DFT results

According to LDA, ZrSiO4 in F-43m (-1% (110) biaxial strain) has a lowest optical-branch frequency at the BZ center (negative for an imaginary mode) of -59.56 1/cm. At the GGA-PBE level, CoFeB in Amm2 shows a cell length a of 7.097 Å, a b of 4.224 Å, a c of 7.082 Å, a density ρ of 7.859 g/cm³, an average nearest-neighbor distance of 2.093 Å and a shortest center-to-vertex distance in the Fe coordination polyhedron of 2.146 Å. At the GGA-PBE level, a nanosheet of ordered SnS0.5Se1.5 (remark: doubtful) shows an electron affinity χ of 5.10 eV. At the PBE+D3(BJ) level, ordered Mo0.5W0.5STe in P-6m2 (-1.5% (0001) biaxial strain) shows a V/N of 20.0 Å³ per atom. According to EAM (force field), L12 Pt3Cu in Pm-3m has a B_0 of 263 GPa. At the LDA level, GaKF4 in I-4m2 (remark: doubtful: it includes the strain energy of another functional's geometry) shows a heat of formation of -2.81 eV per atom. According to rev-vdW-DF2, SnReSe2Te2 in Pm (at 4.5 GPa) has a DOS within ~0.2 eV of E_F of 0.440 states/eV per atom. At the GGA-PBE level, ZnLi6O4 in P42/nmc (remark: without LO-TO splitting) shows a top zone-centre optical mode of 668 1/cm. According to GGA-PBEsol, CdTe in P63/mmc (at a pressure of 1 GPa) has a cell length a of 4.217 Å, a c of 7.003 Å, a density ρ of 7.389 g/cm³, an average nearest-neighbor distance of 2.999 Å and a mean distance d_avg of the 8 nearest atoms from the Cd site of 3.125 Å. Experimentally, CdTe (F-43m) at ambient pressure has a density of 5.85 g/cm³ (300 K). According to GGA-PBEsol, SrMg2CO in P3m1 (-2.4% biaxial strain in the (10-10) plane, other dimensions held) has a strain energy of 10.29 meV/atom and an average in-plane stress (σ_xx + σ_yy)/2 (tensile > 0) of -4.607 GPa. According to LDA, ordered Ti2In0.5Al0.5N in P-6m2 (+2.4% (11-20) biaxial strain) has a calculated band-gap energy of 0.00 eV. According to GGA-PBE, WSbBi in Pmn21 has a DOS within ~0.2 eV of E_F of 0.534 states/eV per atom. At the GFN1-xTB (tight binding) level, hexagonal diamond Si in P63/mmc (+1.6% uniaxial strain along [0001]) shows a CBM effective mass of 0.55 mₑ. Experimentally, unstrained Si (Fd-3m) has an electron mass of 0.26 mₑ (a conductivity mass). At the GGA-PBEsol level, ordered BaZr0.5Ti0.5O3 in P4/mmm (-0.75% [110] uniaxial strain) shows an average transverse strain of 0.185 %. According to GGA-PBEsol, HfSnO4 in P-421m has a heat of formation of -2.59 eV per atom. At the optB88-vdW level, D022 VPt3 in I4/mmm shows a total magnetic moment per atom of 0.15 μB/atom. In experiments on VPt3 (I4/mmm), the saturation moment per atom is 0.025 μB (4.2 K, high-field magnetization to 150 kOe). According to GW (G0W0@PBE), ordered Ga0.5Al0.5P0.25As0.75 in Cm has a calculated direct band gap of 1.893 eV. According to GGA-PBE, GaCd2CuS4 in I-42m (-3.6% biaxial strain in (100), no Poisson relaxation) has a lowest optical-branch frequency at the BZ center (negative for an imaginary mode) of 53.60 1/cm. According to PET-OMat-S (machine-learned potential), SrAg2As2 in P4/nmm has a modulus of rigidity (Hill average) of 17.57 GPa, an isotropic Young's modulus in the Voigt–Reuss–Hill (VRH) scheme of 48.12 GPa, an elastic stiffness coefficient c11 of 82.36 GPa, an elastic stiffness coefficient c12 of 52.64 GPa, an elastic stiffness coefficient c13 of 48.42 GPa and an elastic stiffness coefficient c33 of 90.29 GPa. At the PET-OMat-S (machine-learned potential) level, ordered Sn1.5Si1.5P4 in P-6 shows a lowest optical-branch frequency at the BZ center (negative for an imaginary mode) of -104.4 1/cm. According to HSE06@PBE, Pb2ZnF6 in I4/mmm (at 5 GPa) has a calculated band-gap energy of 6.12 eV. At the GGA-PBEsol level, MoNiCu in P3m1 (on the lattice of CoNiCu) shows a calculated band-gap energy of 0.00 eV. At the GGA-PBEsol level, HfN in P63/mmc (+3% (0001) biaxial strain) shows a V/N of 12.0 Å³ per atom. When unstrained HfN (Fm-3m) is measured, the volume is 11.53 Å³/atom (diffraction). At the HSEsol level, CuNa3I4 in R-3m (at a pressure of 2 GPa) shows a calculated band-gap energy of 3.37 eV. At the GGA-PBEsol level, ordered Si1.5Ge0.5C in Cm (at a pressure of 9 GPa) shows a V/N of 12.3 Å³ per atom. According to GGA-PBEsol, VZrN2 in R-3m has a V/N of 10.1 Å³ per atom. At the GGA-PBEsol level, α-CoSO4 (magnetic moments reversed on every other (001) plane) shows a total magnetic moment per atom of 0.00 μB/atom. At the GGA-PBE level, Ga4InAlAs6 in Cm (+1.2% (001) biaxial strain) shows a strain energy of 3.298 meV/atom and an average in-plane stress (σ_xx + σ_yy)/2 (tensile > 0) of 1.490 GPa. According to PET-OMat-S+D3(BJ) (machine-learned potential), 4H-ZnS (+0.8% (0001) biaxial strain) has a V/N of 19.7 Å³ per atom. Experiment gives unstrained ZnS (4-layer polytype, P63mc) a volume of 19.81 Å³/atom (diffraction). At the Stillinger-Weber (force field) level, ordered Cd0.5Zn0.5S in P3m1 (-0.5% (0001) biaxial strain) shows a strain energy of 0.540 meV/atom and an average in-plane stress (σ_xx + σ_yy)/2 (tensile > 0) of -0.786 GPa. According to SevenNet-l3i5 (machine-learned potential), HfBa3O5 in I4/mcm has a V/N of 19.5 Å³ per atom. At the HSE06@PBE level, monoclinic AlGaO3 (-3% (001) biaxial strain) shows a calculated direct band gap of 5.791 eV. Measurements on AlGaO3 (alloy, R-3c) find a band gap of 6.45 eV (film, XPS energy-loss onset).